First-principles data

DFT (PBEsol) predicts that a (001) slab of ScZr4N4 [I4/m, No. 87] (9.1 Å film) has a WF of 2.73 eV.
HISS+SOC gives Sr2IrPtSn4 [Amm2, No. 38] a computed band gap of 0.00 eV.
As measured, MgAgSb (I-4c2) has a band gap of 0.16 eV (estimate from experiment). DFT (r2SCAN) gives MgAgSb [I-4c2, No. 120] a computed largest spacing between adjacent energy levels near the Fermi level of 0.242 eV and a computed HOMO-LUMO energy gap ΔE_HL of 0.242 eV.
DFT-LDA predicts that As at the Se position (site 1 of 4) in Ti2Sn3S6Se4 [P3m1, No. 156] (1 in 12) (remark: doubtful: it includes the strain energy of another functional's geometry) has a substitution energy E_sub of 1.43 eV.
HSEsol+SOC gives Ta2Mo5 [R-3m] a near-Fermi-level density of states (DOS, window half-width ≈ 0.2 eV) of 0.338 states/eV per atom.
WC gives a neutral Ta-site vacancy (site 3 of 5) in Ta7NbC8 [P2/m, No. 10] (32-atom cell, from the pure elements) (remark: doubtful: it includes the strain energy of another functional's geometry) a formation energy of 4.92 eV.
DFT (r2SCAN) predicts that a neutral Ba-site vacancy (6-fold site) in Ba2SrCr2O8 [R3m, No. 160] (26-atom cell) has a near-Fermi-level density of states (DOS, window half-width ≈ 0.4 eV) of 0.273 states/eV per atom, a spin polarisation in the vicinity of the Fermi level of 80.53 %, a M_tot per cell of 2 μB and a max. atomic spin moment m_s of 0.849 μB.
DFT-LDA gives In3Ga2Al3P8 [Pm] a computed largest spacing between adjacent energy levels near the Fermi level of 1.102 eV and a computed HOMO-LUMO energy gap ΔE_HL of 1.102 eV.
In experiments on undoped GaS (beta polytype, hexagonal, P63/mmc), the band gap is 2.53 eV (300 K, photomodulated reflectance). r2SCAN+rVV10 gives Si at the Ga position in beta-GaS [P6_3/mmc, No. 194] (1 in 16) a computed largest spacing between adjacent energy levels near the Fermi level of 1.621 eV and a computed HOMO-LUMO energy gap ΔE_HL of 0.000 eV.
BEEF-vdW predicts that a (101) slab of Ti4FeRh [P4/mmm, No. 123] (5.7 Å film) has a computed band gap of 0.00 eV.
HSEsol predicts that AuGaBrI3 [P1, No. 1] has a computed band gap of 2.88 eV.
WC gives a (100) slab of Co3PdNi3 [I4mm, No. 107] (5.0 Å film) a total magnetic moment per atom of 1.15 μB per atom.